palladium nickel silicide (PdNi3Si4) (Pm), +2% uniaxial strain along [001] by GFN1-xTB (tight binding) (remark: doubtful: it relaxed to a cell whose proportions differ from the given one's by over 8%) → E_strained − E_unstrained 1.425 meV/atom, uniaxial tensile stress (negative in compression) 1.390 GPa
titanium selenide (TiSe2), 2D form by vdW-DF-cx → density of states within about 0.2 eV of the Fermi energy 0.255 states/eV per atom
Ba2LaTaO6 (R-3), -0.75% uniaxial strain along [0001] by PET-OMAD-S (machine-learned potential) → cell volume per atom 16.1 Å3/atom
zirconium titanium oxide (Zr3Ti2O10) (C2/m) by MACE-MPA-0 (machine-learned potential) → minimum optical phonon frequency ω_min at the Γ point (imaginary modes negative) -87.36 cm-1
lithium gold fluoride (LiAuF6) (R-3) by HSE06@PBE → computed band gap 4.39 eV
PbGe2Si3N8 (Pm) by GGA-PBEsol → ΔHf -0.36 eV/atom
copper silver chloride (CuAgCl2) (P4/mmm), on the lattice of NaAgCl2 by GGA-PBE (remark: doubtful) → density of states within about 0.2 eV of the Fermi energy 0.122 states/eV per atom
vanadium manganese nitride (VMnN) (I-4m2) by GGA-PBE (remark: doubtful) → ΔHf -0.58 eV/atom
rhenium molybdenum selenide (ReMoSe4) (P-6m2) by PBE+D3(BJ) → ΔHf -0.38 eV/atom
MoWO5 (I4mm), at 15 GPa by GGA-PBE → unit-cell edge length a 5.261 Å, c 7.950 Å, calculated density 5.430 g/cm^3, mean NN distance 1.835 Å, shortest center-to-vertex distance in the O coordination polyhedron 1.785 Å, maximum first-shell bond length around oxygen 1.872 Å
magnesium cadmium zinc oxide (MgCdZn2O4) (P3m1), -3% uniaxial strain along [1-100] by PBE0@PBE → computed lowest direct band-gap energy E_dir 2.629 eV
Zn2SSe (P3m1), +2% biaxial strain in the (0001) plane by DFT-LDA → computed lowest direct band-gap energy E_dir 1.600 eV
aluminum nitride (AlN) (P63/mmc), started as NiAs type by GGA-PBEsol → cell volume per atom 8.5 Å3/atom; vs observed: AlN (P63mc): volume = 10.43 Å³/atom (diffraction)
sodium mercury chloride (NaHgCl2) (P4/mmm) by AM05 → cell volume per atom 25.1 Å3/atom
MoWSeTe2S (P3m1), +1.5% biaxial strain in the (0001) plane, other dimensions held by HSE → computed lowest direct band-gap energy E_dir 1.074 eV
Cu-Zn compound Cu3Zn2 (R-3m) by GGA-PBE → cell volume per atom 13.0 Å3/atom
Nb-Mo-Al compound NbMoAl6 (P4/mmm), at 16 GPa by DFT-LDA → density of states within about 0.2 eV of the Fermi energy 0.442 states/eV per atom
zirconium titanium silicide (ZrTiSi2) (Pmmm) by PET-OMat-S (machine-learned potential) (remark: without LO-TO splitting) → top zone-centre optical mode 372 cm-1
Sn3Ge2SiN8 (Pm), +1.5% uniaxial strain along [100] by revTPSS → electron band mass 0.18 m_e
calcium fluoride (CaF2) (P42/mnm), +2.4% biaxial strain in the (001) plane by HSE06@PBE → computed lowest direct band-gap energy E_dir 8.868 eV; vs observed: unstrained CaF2 (Fm-3m): smallest direct gap = 12.1 eV (far-UV reflectance)
zirconium titanium nitride (Zr5TiN6) (Pmmm), -2% biaxial strain in the (001) plane by r²SCAN → cell volume per atom 11.4 Å3/atom
GeSc2S2Te2 (Imm2) by PET-OMat-S (machine-learned potential) → cell volume per atom 25.3 Å3/atom
indium gallium aluminum phosphide (In4GaAlP6) (P3m1) by GGA-PBEsol → elastic stiffness constant C13 38.89 GPa, elastic stiffness constant C33 147.3 GPa, elastic stiffness constant C44 29.09 GPa, νH 0.288, Vickers hardness predicted by an empirical model 5.339 GPa, polycrystalline longitudinal elastic wave velocity vl 5.228 km/s
WMo2Pt6 (C2/m), -1.6% uniaxial strain along [001] by GGA-PBEsol → maximum first-shell bond length around platinum 2.802 Å, mean transverse strain ε_trans 0.422 %